Computed values

Calculations on Co5MoRuTa in Pmm2, orthorhombic with LDA yield a calculated band gap Eg of 0.00 eV.
Calculations on HfMoSi in P-62m, hexagonal with HSE06 yield a calculated band gap Eg of 0.00 eV.
With LDA, we obtain for In2Al5Sb6As in R3m a calculated band gap Eg of 0.00 eV.
With DD-r2SCANH, we obtain for WSSe in P3m1 a calculated band gap Eg of 1.20 eV. In experiments on WSSe (R3m), the optical gap is 1.77 eV (film, 1 layer, 295 K, micro-photoluminescence peak).